First-principles data

ScTe [P63/mmc], -0.8% biaxial strain in the (0001) plane by HSE06 hybrid DFT -> volume per atom 25 Å³ per atom [observed: unstrained ScTe (P63/mmc): volume = 24.71 Å³/atom (293 K, diffraction)]
Y₂PtTe [#166] by r2SCAN meta-GGA -> volume per atom 27 Å³ per atom
LiAu₂ZnAl [#156] by HSE06 hybrid DFT -> volume per atom 17 Å³ per atom
YSc₂InN₄ [#47] by DFT (PBEsol) -> formation enthalpy -1.4 eV per atom